First-principles data

According to revPBE+D3(BJ), a (010)-oriented surface of AlH<sub>3</sub> (aluminium hydride) (space group Pnnm) (11.0 Å film) has a calculated smallest valence-to-conduction band gap at the same k-point of 3.161 eV. Measurements on bulk AlH3 (R-3c) find an optical gap of 3.72 eV (powder, UV-vis diffuse reflectance absorption edge).
According to HSE, a (11-20)-oriented surface of ordered Sc<sub>0.25</sub>Al<sub>0.75</sub>N (space group P3m1) (4.8 Å film) has a calculated smallest valence-to-conduction band gap at the same k-point of 2.995 eV.
According to r²SCAN, a (100)-oriented surface of ordered Ga<sub>0.2</sub>Al<sub>0.8</sub>Sb (space group Imm2) (6.5 Å film) has a calculated smallest valence-to-conduction band gap at the same k-point of 0.466 eV. Experiment gives Ga0.2Al0.8Sb (alloy, F-43m) a band gap of 1.49 eV (300 K, cast ingot, p-type 8.6e17 to 2.8e18 cm-3, optical).
At the AM05 level, hafnon (hafnium(IV) silicate) shows a calculated smallest valence-to-conduction band gap at the same k-point of 5.710 eV.
According to HSE, a freestanding sheet of ordered InSe<sub>0.5</sub>S<sub>0.5</sub> (space group R3m) (1 layer) has a calculated smallest valence-to-conduction band gap at the same k-point of 2.638 eV.
According to GGA-PBE, a (010)-oriented surface of Pb<sub>4</sub>SnS<sub>3</sub>Te<sub>2</sub> (space group I4mm) (6.2 Å film) has a calculated smallest valence-to-conduction band gap at the same k-point of 0.606 eV.
According to PBEsol+D3(BJ), a sheet of BiSb3S3Te3 (space group Cm) (1 layer) has a calculated smallest valence-to-conduction band gap at the same k-point of 1.087 eV.
According to GGA-PBEsol, ordered Sn<sub>0.5</sub>Si<sub>0.5</sub>O<sub>2</sub> (space group I-4) has a calculated smallest valence-to-conduction band gap at the same k-point of 3.503 eV.
According to DFT-LDA, a (110)-oriented surface of zinc blende cadmium(II) sulfide (space group F-43m) (8.3 Å film) has a calculated smallest valence-to-conduction band gap at the same k-point of 1.527 eV. Experiment gives bulk CdS (sphalerite, F-43m) a band gap of 2.4 eV.
According to GGA-PBE, the (100) surface of rutile GeO2 (space group P42/mnm) (4.4 Å film) has a calculated smallest valence-to-conduction band gap at the same k-point of 2.778 eV. Experimentally, bulk GeO2 (rutile, P42/mnm) has an optical gap of 5.35 eV (direct-allowed transition).
At the revTPSS level, a (010) slab of ordered Hf<sub>0.5</sub>Zr<sub>0.5</sub>O<sub>2</sub> (about 7 Å thick ({100} on the underlying tetragonal axes)) shows a calculated smallest valence-to-conduction band gap at the same k-point of 3.731 eV.
At the GGA-PBEsol level, ZrGeO4 (space group I41/a) shows a calculated smallest valence-to-conduction band gap at the same k-point of 4.020 eV.
At the PBE0@PBE level, a (11-20)-oriented surface of PbSnSSe (space group R3m) (6.4 Å film) shows a calculated smallest valence-to-conduction band gap at the same k-point of 1.833 eV.
According to HSE06@PBE, a (010)-oriented surface of AlBN<sub>2</sub> (space group Cm) (5.4 Å film) has a calculated smallest valence-to-conduction band gap at the same k-point of 3.494 eV.
According to r²SCAN+rVV10, a (010)-oriented surface of ordered Sn<sub>0.5</sub>Ge<sub>0.5</sub>O<sub>2</sub> (space group Cmmm) (10.0 Å film) has a calculated smallest valence-to-conduction band gap at the same k-point of 1.262 eV.
At the r²SCAN level, a (100)-oriented surface of AlGa<sub>2</sub>N<sub>3</sub> (aluminum gallium nitride) (space group Imm2) (4.7 Å film) shows a calculated smallest valence-to-conduction band gap at the same k-point of 1.876 eV. Experimentally, AlGa2N3 (alloy, P63mc) has a band gap of 4.09 eV (film, photoluminescence peak).